Simulation summary

Crystal & Symmetry & Case & Functional & Remark & Result & measured \\
\hline
MnPd3 & Pm-3m & - & optB88-vdW & - & average volume per atom 15.0 Å^3/atom & MnPd3 (I4/mmm): volume = 14.83 Å³/atom (diffraction) \\
nickel oxide & - & two-dimensional (2D) nanosheet & DFT-PBE & - & E_vac − EF 4.91 eV & - \\
VNb4TiN6 & P3m1, No. 156 & - & MACE-MPA-0 (machine-learned potential) & - & lowest Γ-point phonon frequency excluding acoustic modes (imaginary reported as negative) 30.26 cm⁻¹ & - \\
WTiC & P3m1, No. 156 & +2% isotropic strain within the (10-10) plane & DFT-r2SCAN & - & average volume per atom 12.9 Å^3/atom & - \\
cubic rubidium lead bromide & Pm-3m, No. 221 & fixed CsPbBr3 cell & DFT-r2SCAN & - & mean nearest-neighbour distance 3.218 Å; ⟨d⟩ from the Rb site to its 12 NNs 4.203 Å & - \\
awaruite (Ni3Fe) & - & - & optB88-vdW & - & magnetic moment per atom 1.16 μB/atom & saturation moment per atom = 1.183 μB (magnetic induction) \\
AlVHfC & P-3m1, No. 164 & P-3m1 atomic arrangement with 25% mixed pairs & vdW-DF-cx & - & computed band gap 0.00 eV & - \\
hafnium silicate & P2_1/m, No. 11 & - & DFT-PBE & doubtful & electron effective mass 1.50 m₀ & - \\
ZnCdTe2 & P3m1, No. 156 & uniaxial strain ε = -3% along [11-20] & bond-order (force field) & - & lowest Γ-point phonon frequency excluding acoustic modes (imaginary reported as negative) 60.67 cm⁻¹ & - \\
TaW2TiSi4 & Pmm2, No. 25 & - & WC & - & computed band gap 0.00 eV & - \\
Ni5Ge3 & C2/c, No. 15 & - & DFT-PBEsol & - & average volume per atom 12.0 Å^3/atom & - \\
vanadium pentoxide & P-1, No. 2 & - & DFT-PBE & - & computed band gap 1.90 eV & V2O5 (Pmmn): band gap = 2.3 eV \\
ScTaInC & P-3m1 & P3m1 order with 0% unlike pairs & DFT-PBE & doubtful: it includes the strain energy of another functional's geometry & energy difference ΔE with respect to the P-6m2 ordered configuration 77.58 meV/atom & - \\
Tl2Ga2SeTe3 & Fmm2 & -1.5% uniaxial strain along [100] & optB86b-vdW & doubtful: the k-points may have missed a band edge, or a crossing of bands & computed band gap 0.28 eV & - \\
Co2RhRu & P2/m, No. 10 & - & MACE-MPA-0 (machine-learned potential) & - & lowest Γ-point phonon frequency excluding acoustic modes (imaginary reported as negative) -78.11 cm⁻¹ & - \\
Ni4Pt3PdSi8 & Pm, No. 6 & at 5 GPa & DFT-PBEsol & - & D(E) averaged from about 0.4 eV below to about 0.4 eV above EF 0.274 states/eV per atom & - \\
AgS & F-43m & - & MS2 & - & average volume per atom 22.6 Å^3/atom & - \\
InCu3O2 & R-3m & - & CHGNet 0.3.0 (machine-learned potential) & - & average volume per atom 14.8 Å^3/atom & - \\
Hf2PbBaO6 & P4/mmm, No. 123 & +2.25% isotropic strain within the (110) plane & DFT-PBEsol & - & average in-plane normal stress (+ tensile, − compressive) 6.894 GPa & - \\
RuTiSr2O6 & P4/mmm, No. 123 & sheared by +4.5% between the [100] and [001] axes & DFT (LDA) & - & magnetic moment per atom 0.00 μB/atom & - \\
Cr3Ag2SbO8 & R-3m, No. 166 & - & PBE+U & - & E_form -1.77 eV atom⁻¹ & - \\
PbGeO2 & P4mm, No. 99 & - & DFT-PBE & - & electron effective mass 0.29 m₀ & - \\
AlGaLu2O6 & R3, No. 146 & - & SevenNet-0+D3(BJ) (machine-learned potential) & - & compression modulus 188 GPa & - \\
SnGe2SiO8 & P2, No. 3 & - & DFT-PBE & - & lowest Γ-point phonon frequency excluding acoustic modes (imaginary reported as negative) 156.8 cm⁻¹; orientationally averaged electronic relative permittivity εr,∞ 4.484; direction-averaged n(0) 2.118 & - \\